First-principles data

According to rVV10, hexagonal ScB5N6 [P-6m2] has a volume of 10.2 Å³ per atom.
At the vdW-DF-cx level, tetragonal WMoGe2Si2 [P4mm] (+1% [110] uniaxial strain) shows a theoretical band gap of 0.00 eV.
According to AM05, cubic WS2 [Pa-3] (remark: doubtful: it includes the strain energy of another functional's geometry) has a formation energy of -0.27 eV per atom. When WS2 (P63/mmc) is measured, the formation enthalpy is -259.4 kJ/mol (thermochemical tables).
According to optB88-vdW, CsRbClI [P4mm] (-2.4% biaxial strain in the (001) plane) has a theoretical smallest direct gap of 4.098 eV.